## SnSrCs2I6 (C2/m)
DFT-r2SCAN results
mass density: 4.34 g/cm³
formation energy with respect to competing phases: 11 meV atom⁻¹
cohesion energy: 2.88 eV/atom

## CuLuO3 (Cmc2_1)
r²SCAN+U results
mass density: 8.05 g/cm³

## Mo5Si2 (P-1)
DFT-r2SCAN results
formation energy from the elements: -0.3 eV/atom

## VAlSeS3 (P-1)
r²SCAN+rVV10 results
cell volume per atom: 22 Å³/atom

## SnRhFeLi (F-43m)
DFT-r2SCAN results
largest atom-resolved magnetic moment: 3.35 μ_B
μ_0M_s: 0.76 T
spin polarization ratio at the Fermi energy (absolute value): 37 %
energy of the lowest non-ferromagnetic order relative to the ferromagnetic state: 34.1 meV per magnetic atom

## MoBiO4 (Cmcm)
r²SCAN+rVV10 results
formation energy from the elements: -1.9 eV/atom

## ZrSeS (P21/m)
AFQMC on cohesion (with the RPA's size correction) results
atomisation energy per atom calculated with AFQMC: 5.61 eV/atom
ratio of the correlation contribution to the total cohesive energy: 37 %

## AgMoAsS (P3m1)
r²SCAN+rVV10 results
cell volume per atom: 19 Å³/atom

## copper indium ditelluride (Pmc2_1)
r²SCAN+rVV10 results
cell volume per atom: 30 Å³/atom
experiment: CuInTe2 (I-42d): volume 29.33 Å³/atom (diffraction)

## GaCr4C2As (P6_3/mmc)
DFT-r2SCAN results
formation energy from the elements: -0.1 eV/atom

## MoCrSc2N5 (P6_3/mmc)
DFT-r2SCAN results
net spin moment: 0.1 μ_B/atom

## NaTiHF6 (P-1)
DFT-r2SCAN results
cell volume per atom: 14 Å³/atom

## Sr2Sc2B4O11 (P-1)
DFT-HSE06 results
calculated bandgap energy: 6.0 eV

## AlZnAgO3 (P2_1/m)
DFT-r2SCAN results
cell volume per atom: 11 Å³/atom

## BaPF (P2_1/m)
DFT-r2SCAN results
net spin moment: 0.0 μ_B/atom

## WTc4 (I4/m), (120) surface
DFT-r2SCAN results
γ_surf: 2.8 J/m2

## Ru16TaSi15 (P4/mmm)
DFT-r2SCAN results
mass density: 9.14 g/cm³
formation energy with respect to competing phases: 31 meV atom⁻¹
cohesion energy: 6.21 eV/atom
Fermi-level density of states: 0.17 per eV per atom

## Nb6C (P-3m1)
DFT-r2SCAN results
net spin moment: 0.0 μ_B/atom

## PbZr2 (I4/mmm)
r²SCAN+rVV10 results
formation energy from the elements: -0.3 eV/atom

## CaIn3Ge4 (I-4m2)
DFT-r2SCAN results
formation energy from the elements: -0.1 eV/atom

## (012)-oriented NiNbGe surface (Pnma), ISPIN = 1
DFT-r2SCAN results
γ_surf: 2.2 J/m2

## Mn4TaTi (F-43m), double counting: fixed, bands: pbesol, kelvin: 600
PBEsol+DMFT at 600 K with a fixed double counting, paramagnetic results
band gap of the paramagnetic state from DMFT: 0.0 eV
ratio of the DMFT effective mass to the band mass: 1.82
DMFT electronic specific heat coefficient per formula unit: 53.2 mJ/(mol K²)
maximum single-axis long-lived local moment of the paramagnetic phase from DMFT: 0.86 μ_B
largest DMFT instantaneous on-site magnetic moment (z component): 2.20 μ_B

## AlZnMgLiTe4 (I-4)
r²SCAN+rVV10 results
cell volume per atom: 30 Å³/atom

## CoTi4C4 (P4/nmm), double counting: fixed, bands: pbesol, kelvin: 600
PBEsol+DMFT at 600 K with a fixed double counting results
spectral weight on magnetic ions normalised to the total at the poorer edge of the DMFT energy gap, assigned 0 if there is no gap or a broad band sets it: 0.00 %

## Hf4CrNi3As4 (Pm)
DFT-r2SCAN results
remark: the magnetic order is undecided
net spin moment: 0.0 μ_B/atom

## CuMoCa2 (Pmc2_1)
DFT-r2SCAN results
net spin moment: 0.0 μ_B/atom

## (100)-oriented orthorhombic dimanganese boride surface
DFT-r2SCAN results
WF: 4.5 eV

## SrGa2Sn3 (Pnma)
DFT-r2SCAN results
net spin moment: 0.0 μ_B/atom

## Ag4Ba (I4/mmm)
DFT-r2SCAN results
formation energy from the elements: -0.2 eV/atom

## RuCaSb2Te6 (C2/m)
DFT-r2SCAN results
mass density: 5.98 g/cm³
formation energy with respect to competing phases: 184 meV atom⁻¹
cohesion energy: 3.09 eV/atom
Fermi-level density of states: 0.25 per eV per atom

## CrSnSeO4 (P21)
r²SCAN+U+rVV10 results
remark: the magnetic order is undecided
largest atom-resolved magnetic moment: 2.39 μ_B
μ_0M_s: 0.00 T
spin polarization ratio at the Fermi energy (absolute value): 0.00 %
energy of the lowest non-ferromagnetic order relative to the ferromagnetic state: -28 meV per magnetic atom

## MgCO3·5H2O (P-1)
r²SCAN+rVV10 results
cell volume per atom: 8 Å³/atom